First-principles data

Task: estimate the DFT (r2SCAN) result for CaBrCl [P2/m].
Answer: average volume per atom 31.0 Å^3/atom

Task: estimate the DFT-PBEsol result for Li2Ga2SiGe [P-4m2] (remark: doubtful).
Answer: average volume per atom 17.2 Å^3/atom

Q: What does MACE-MPA-0 (machine-learned potential) give for Al₅InSb₆ [P31m]?
A: The average volume per atom is 30.9 Å^3/atom.

Task: estimate the PET-MAD-S 1.6 (machine-learned potential) result for ZrSc5VTe2 [Amm2].
Answer: average volume per atom 22.5 Å^3/atom

Task: estimate the PET-OMAD-S (machine-learned potential) result for NbAsP [C2/m].
Answer: average volume per atom 16.6 Å^3/atom

Task: estimate the DFT (LDA) result for zinc-blende silicon carbide.
Answer: average volume per atom 10.1 Å^3/atom
Experiment gives SiC (F-43m) a volume of 10.35 Å³/atom (diffraction).

Task: estimate the DFT (LDA) result for gamma-indium monoselenide.
Answer: average volume per atom 28.2 Å^3/atom

Q: What does DFT-PBE give for MnCoSb4 [P2/m]?
A: The average volume per atom is 21.3 Å^3/atom.

Task: estimate the PET-OMat-S+D3(BJ) (machine-learned potential) result for In3Al3Sb5P [Cm].
Answer: average volume per atom 30.2 Å^3/atom

Q: What does DFT-PBEsol give for NaBaSrO₆Cl [F4̄3m]?
A: The average volume per atom is 12.3 Å^3/atom.

Q: What does PET-OMat-S (machine-learned potential) give for LiSrN [P4₂/mmc]?
A: The average volume per atom is 18.4 Å^3/atom.

Task: estimate the DFT-PBEsol result for CsAgF₃ [I4/mcm].
Answer: average volume per atom 17.3 Å^3/atom
In experiments on it, the volume is 17.94 Å³/atom (diffraction).

Task: estimate the DFT (r2SCAN) result for Sc₃Al₂N₅ [C2/m].
Answer: average volume per atom 10.3 Å^3/atom

Task: estimate the SevenNet-l3i5 (machine-learned potential) result for YScInN₃ [Imm2].
Answer: average volume per atom 13.2 Å^3/atom

Task: estimate the DFT-PBEsol result for Nb₂Cd₃Sb₃P [R3m].
Answer: average volume per atom 26.0 Å^3/atom

Task: estimate the PET-OMat-S+D3(BJ) (machine-learned potential) result for sinoite (disilicon dinitride oxide).
Answer: average volume per atom 11.9 Å^3/atom
In experiments on it, the volume is 11.82 Å³/atom (diffraction).

Q: What does DFT-PBEsol give for LaBiAl₂O₆ [R3]?
A: The average volume per atom is 10.8 Å^3/atom.

Task: estimate the DFT-PBEsol result for ZrMoN2 [P-6m2].
Answer: average volume per atom 10.7 Å^3/atom

Task: estimate the DFT (r2SCAN) result for Y₂Sc₂AlIn₃N₈ [P2].
Answer: average volume per atom 12.4 Å^3/atom

Task: estimate the MACE-MPA-0 (machine-learned potential) result for Au2O3 [Fdd2].
Answer: average volume per atom 14.1 Å^3/atom
As measured, Au2O3 (Fdd2) has a volume of 12.95 Å³/atom (diffraction).

Q: What does PET-OMat-S (machine-learned potential) give for MnAuZn₂ [P4/mmm]?
A: The average volume per atom is 14.9 Å^3/atom.

Task: estimate the DFT-PBEsol result for FeMnSSe [R3m].
Answer: average volume per atom 14.4 Å^3/atom

Task: estimate the PET-MAD-S 1.6 (machine-learned potential) result for lutetium(III) selenide (Lu₂Se₃) [Immm].
Answer: average volume per atom 27.1 Å^3/atom

Q: What does r²SCAN+D3(BJ)-ATM give for BaLiAgGeSe₄ [I4̄]?
A: The average volume per atom is 25.8 Å^3/atom.